Simulation summary

Crystal	Symmetry	Case	Method	Remark	Cell volume per atom [Å³/atom]	observed
MnCoAl2	P4/mmm	-	MACE-MPA-0 (machine-learned potential)	-	12.2	-
Fe2SiP	No. 26	spin-unpolarized	DFT (PBE)	-	11.3	-
samarium	No. 194	-	PET-OMat-S (machine-learned potential)	-	34.3	volume 33.79 Å³/atom (diffraction)
BP	P-6m2	started as P-6m2	DFT (LDA)	-	15.5	BP (F-43m): volume 11.77 Å³/atom (diffraction)
Li2VNbS6	No. 148	-	DFT (PBE)	-	18.1	-
2H-germanium carbide	-	-	DFT (PBE)	-	12.2	-
ordered ZnS0.5Se0.5	No. 115	-	DFT (PBEsol)	-	20.7	-
SiWO5	No. 107	-	MACE-MPA-0 (machine-learned potential)	-	15.3	-
In4GaSb5	Imm2	-2.4% uniaxial strain along [001]	DFT (PBE)	-	34.9	-
MgZn3Se4	P3m1	-	DFT (LDA)	-	22.6	-
SnGe2SiO8	No. 2	(001) plane strained biaxially by -1%	CHGNet 0.3.0 (machine-learned potential)	-	9.8	-
Y2Ge2O7	C2/m	-	DFT (r2SCAN)	-	14.1	Y2Ge2O7 (P43212): volume 13.01 Å³/atom (295 K, diffraction)
GaAl3P2As2	Pmm2	-	DFT (PBE)	-	22.2	-
YGaN2	No. 115	-	DFT (PBEsol)	-	14.4	-
Pb2SiSe4	No. 14	ε_[001] = +3%, uniaxial	DFT (r2SCAN)	-	30.1	unstrained Pb2SiSe4 (P21/c): volume 27.97 Å³/atom (diffraction)
ordered GaAs0.75Sb0.25	No. 25	-	DFT (PBEsol)	-	24.1	-
4H-silicon carbide	-	-	DFT (LDA)	-	10.1	SiC (R3m): volume 10.34 Å³/atom (diffraction)
Ta2Re2SeTe7	No. 156	under 1.5 GPa pressure	rVV10	-	25.9	-
silica	No. 141	-	SevenNet-0 (machine-learned potential)	-	8.7	SiO2 (P3221): volume 12.54 Å³/atom (diffraction)
Mg2AuAg	No. 225	(111) plane strained biaxially by -1.5%	DFT (PBE)	-	17.8	-
WGeSiS6	No. 3	-	DFT (PBE)	doubtful	33.0	-
SbNbO4	No. 65	-	DFT (PBEsol)	-	13.2	SbNbO4 (Pna21): volume 13.47 Å³/atom (diffraction)
PbTiBr6	No. 149	-	SevenNet-l3i5+D3(BJ) (machine-learned potential)	-	32.6	-
LaLuSc2O6	P-3m1	-0.5% biaxial strain in the (0001) plane	DFT (PBE)	-	14.3	-
HfNbCSi	R3m	-	SevenNet-l3i5 (machine-learned potential)	-	14.9	-
SrZn5	No. 191	-	DFT (PBEsol)	-	17.7	SrZn5 (Pnma): volume 19.59 Å³/atom (diffraction)
double perovskite ScPb2SbO6	-	-	AM05	-	13.2	-
HfPdGe	No. 129	-	DFT (r2SCAN)	-	18.1	-
L10 PtNi	P4/mmm	at 4 GPa	SevenNet-0 (machine-learned potential)	-	13.2	-
zirconium tetrachloride	No. 13	(001) plane strained biaxially by -2.4%	PBE+D3(BJ)	-	26.7	unstrained ZrCl4 (P2/c): volume 27.82 Å³/atom (diffraction)
α-cesium lead chloride	-	-	PET-OMat-S (machine-learned potential)	-	37.7	volume 35.22 Å³/atom (diffraction)
SnMoSe4	P-3m1	-	optB88-vdW	-	24.0	-